When the copper cadmium hafnium oxide Cu2CdHfO4 [No. 107] is calculated with DFT-PBEsol, the mean atomic volume is 11.9 Å^3/atom.

We ran DFT-PBEsol on theta-Ni2Si and found that its cell length a is 3.869 angstrom, its c lattice constant is 4.914 angstrom, its mass density is 7.582 g/cm³, its mean nearest-neighbor separation is 2.308 angstrom, its shortest bond length from Si to its first coordination sphere is 2.234 angstrom and its longest Si bond length in the first coordination shell is 2.549 angstrom. When Ni2Si (P63/mmc) is measured, a = 3.797, c = 4.898 Å (NiAs type) and the density is 7.88 g/cm³ (θ, hexagonal, X-ray).

When 4H-SiC (at p = 9 GPa) is calculated with DFT-PBE, the frequency of the lowest Γ-point optical mode (negative values denote imaginary frequencies) is 190.7 1/cm and the mean clamped-ion dielectric constant is 7.029. Measurements on SiC (4-layer polytype, P63mc) at ambient pressure find an electronic permittivity of 6.78 (along c, fit to measured refractive indices).

When WSeTe [No. 160] is calculated with PBE0@PBE, the calculated energy band gap is 1.77 eV.

When HfZrS4 [P-3m1] is calculated with DFT (LDA), the conduction-band effective mass is 0.58 m₀.

We ran DFT-PBEsol on a sheet of SnCdSSe and found that its cell length a is 4.158 angstrom, its b is 4.299 angstrom, its mean nearest-neighbor separation is 2.558 angstrom, its height difference Δz between the highest and lowest atoms is 2.713 angstrom, its shortest bond length from Cd to its first coordination sphere is 2.491 angstrom and its longest Cd bond length in the first coordination shell is 2.596 angstrom.

When TiPdSi2 [P4/mmm] is calculated with DFT-PBEsol, the near-Fermi-level density of states (DOS, window half-width ≈ 0.2 eV) is 0.472 states/eV per atom and the average Fermi velocity is 4.438 10⁵ m/s.

When ordered Nb0.5Ta0.5N [No. 187] is calculated with MACE-MPA-0 (machine-learned potential) (remark: without LO-TO splitting), the highest Γ-point phonon frequency is 629 1/cm.

We ran DFT-PBE on Ag6AlPb [Pmm2] and found that its mean atomic volume is 19.0 Å^3/atom.

When a 2D sheet of thallium gallium selenide TlGaSe2 is calculated with DFT-PBEsol, the average in-plane Young's modulus Y2D is 53.06 N/m.

We ran DFT-PBE on a 2D sheet of GaGe2SbS5 and found that its conduction-band effective mass is 0.73 m₀.

When LiCaP [P-62m] (+1% biaxial strain in the (0001) plane) is calculated with rSCAN, the hole effective mass (harmonic mean over directions) is 0.353 m₀.

We ran DFT (LDA) on ordered Si0.5Ge0.5 [No. 51] and found that its calculated energy band gap is 0.34 eV. When Si0.5Ge0.5 (alloy, amorphous) is measured, the optical gap is 1.43 eV (film, hydrogenated a-Si,Ge:H, about 50 at.% Ge, magnetron sputtered, Tauc plot).

When ordered Mg0.5Zn0.5Se [No. 8] (uniaxial strain ε = +1.2% along [001]) is calculated with DFT-PBE, the mean atomic volume is 25.9 Å^3/atom.

We ran DFT-r2SCAN on Cr [Im-3m] (at 6 GPa) and found that its near-Fermi-level density of states (DOS, window half-width ≈ 0.2 eV) is 0.600 states/eV per atom, its average Fermi velocity is 5.800 10⁵ m/s, its polarization-averaged intraband plasma energy is 7.423 eV and its direction-averaged resistivity scaling figure of merit (ρ0λ) is 5.861 10⁻¹⁶ Ω m².

When ordered Sn0.5Si0.5C [No. 186] is calculated with DFT-PBEsol, the frequency of the lowest Γ-point optical mode (negative values denote imaginary frequencies) is 82.68 1/cm and the mean clamped-ion dielectric constant is 8.363.